Simulation summary

Formula  Symmetry  Functional  Result  experiment
Na3Tl3VBr8  No. 166  HSE06  maximum absolute local magnetic moment on V (atomic-sphere integration) 2.63 Bohr magnetons  -
SrVO3  Cmcm  HSE06  maximum absolute local magnetic moment on V (atomic-sphere integration) 0.73 Bohr magnetons  -
Li3NiIn2O6  No. 12  HSE06  maximum absolute local magnetic moment on Ni (atomic-sphere integration) 0.89 Bohr magnetons  -
Sr3Fe2O5Br2  I4/mmm  HSE06  maximum absolute local magnetic moment on Fe (atomic-sphere integration) 3.80 Bohr magnetons  ordered moment = 4.07 μB (for Fe, at 2 K, by neutron diffraction, on a powder)
MgCo2V2O8  No. 12  HSE06  maximum absolute local magnetic moment on Co (atomic-sphere integration) 2.61 Bohr magnetons  -
MgNiBr4  No. 166  HSE06  maximum absolute local magnetic moment on Ni (atomic-sphere integration) 1.65 Bohr magnetons; maximum absolute local magnetic moment on Br (atomic-sphere integration) 0.14 Bohr magnetons  -
Sn2WF8  No. 12  HSE06  maximum absolute local magnetic moment on W (atomic-sphere integration) 0.93 Bohr magnetons  -
AlVWO6  P-31c  HSE06  maximum absolute local magnetic moment on V (atomic-sphere integration) 1.60 Bohr magnetons  -
K2Ce2CoO6  No. 12  HSE06  maximum absolute local magnetic moment on Co (atomic-sphere integration) 2.58 Bohr magnetons  -
Sr2AlV11O22  Amm2  HSE06  maximum absolute local magnetic moment on V (atomic-sphere integration) 1.47 Bohr magnetons  -
Cu3ZnCr4O12  No. 204  HSE06  maximum absolute local magnetic moment on Cr (atomic-sphere integration) 2.27 Bohr magnetons  -
Ba4CuRe2O12  No. 12  HSE06  maximum absolute local magnetic moment on Cu (atomic-sphere integration) 0.78 Bohr magnetons  -